Computed values

In experiments on V3Sb (Pm-3n), a = 4.941 Å (A15). When A15 V3Sb [Pm-3n] is calculated with PBEsol, the mass density is 7.891 g/cc, the mean NN distance is 2.507 Å, the a is 4.871 Å and the avg. NN distance at the Sb site (12 neighbors) is 2.723 Å. In experiments on PbTiO3 (P4mm), the volume is 12.66 Å³/atom (90 K, diffraction). We ran PET-MAD-S 1.6 (machine-learned potential) on tetragonal perovskite PbTiO3 and found that its V/N is 13 Å3/atom. When trigonal HfSiC2 [P3m1] (at a pressure of 6 GPa) is calculated with PBEsol (remark: doubtful), the lattice contribution to the c-axis thermal conductivity at room temperature is 20.18 W/m·K. We ran PBEsol on MoPt2-type VPt2 and found that its polycrystalline transverse sound velocity is 2.789 km/s and its Debye temperature from elastic wave velocities is 383.3 K.